## V3Sb2 (R-3m)
LDA results
atomic volume: 17.0 Å^3/atom

## ordered In0.5Ga0.5Se0.5Te0.5 (P3m1), neutral Se vacancy (V_Se) (next to 3 Ga), 32-atom cell, μi = μi(pure element)
PBE+D3(BJ) results
formation energy E_f: 2.69 eV

## cubic barium metastannate (Pm-3m)
r²SCAN results
compression modulus: 158 GPa
measured: bulk modulus 145.87 GPa (cubic, ceramic, 298 K, about 95% dense, derived from measured E and G)

## vanadium(IV) selenide (VSe2) (P-3m1), Cl dopant on a Se site (Cl_Se), 1/18 substitution
LDA results
remark: doubtful: it includes the strain energy of another functional's geometry
substitutional energy: -1.36 eV

## HfO2 (P42/nmc), (100) surface, 9.0 Å film
HSEsol results
theoretical smallest valence-to-conduction band gap at the same k-point: 4.671 eV
measured: bulk HfO2 (monoclinic, P21/c): smallest direct gap 5.61 eV (powder, 300 K, diffuse reflectance)

## stannous sulfide (SnS) (Pnma), (010) face, 10.0 Å thick film
MS2 results
VBM depth below vacuum: 5.04 eV
measured: SnS (Pnma): ionisation energy 4.71 eV (single crystal, 300 K, XPS)

## elemental selenium (Se) (C2)
r²SCAN+rVV10 results
theoretical energy gap: 1.10 eV
measured: Se (hexagonal tellurium structure): band gap 1.8 eV (298 K)

## Bi2S3 (C2/m)
SevenNet-l3i5+D3(BJ) (machine-learned potential) results
atomic volume: 25.1 Å^3/atom
measured: Bi2S3 (Pnma): volume 24.91 Å³/atom (diffraction)

## NbWSn2S8 (Cm)
PBE+D3(BJ) results
atomic volume: 20.4 Å^3/atom

## Co2AgCu (Cm)
PBEsol results
theoretical energy gap: 0.00 eV

## ordered Ge0.25Si0.75 (C2), neutral Si vacancy (V_Si) (next to 4 Si), 24-atom supercell, Si-rich conditions
LDA results
remark: doubtful: it includes the strain energy of another functional's geometry
formation energy E_f: 2.99 eV

## tantalum monoarsenide (TaAs) (I41md), (100) face, 3.4 Å thick film
PET-OMAD-S (machine-learned potential) results
surface energy per unit area: 1.97 J m⁻²

## MgZn2S3 (R3m), (11-20) surface, 7.7 Å film
PBEsol results
surface energy per unit area: 0.50 J m⁻²

## ordered NaBr0.5Cl0.5(110) surface (P4/mmm), 14.4 Å thick film
r²SCAN+D3(BJ) results
conduction band minimum below the vacuum level: 1.39 eV

## PdPtSTe (R3m), sheet, 2 layers
rev-vdW-DF2 results
density of states within about 0.2 eV of the Fermi energy: 0.557 states/eV per atom

## LiGe(001) surface (I41/amd), 11.4 Å thick film
PBE results
theoretical energy gap: 0.00 eV

## SnGeO4 (P21/c), (001) surface, 7.4 Å film
PBEsol results
surface energy per unit area: 1.50 J m⁻²

## MgSnCTe, (11-20)-oriented film, ca. 8 Å thick, in the ordered crystal's own setting
revPBE+D3(BJ) results
VBM depth below vacuum: 4.45 eV

## InAlO3 (Cm)
MACE-MPA-0 (machine-learned potential) results
Debye characteristic temperature from elastic data: 395.2 K

## pyrite-type zinc diselenide(110) surface, 4.4 Å thick film
PET-OMat-S (machine-learned potential) results
surface energy per unit area: 0.18 J m⁻²

## In3GaScAlN6 (Cm)
PBEsol results
electron effective mass: 0.18 m_0

## Ti2CN (P4/mmm)
LDA results
theoretical energy gap: 0.00 eV

## RbAuBr3 (C2/m)
PBE results
atomic volume: 36.6 Å^3/atom
measured: volume 33.93 Å³/atom (diffraction)

## YSc3In4Al4N12 (P3m1)
PBE0+D3(BJ) results
remark: doubtful: it includes the strain energy of another functional's geometry
mixing energy relative to ScInAlN3 and YInAlN3 in the P3m1 structure: 9.635 meV atom⁻¹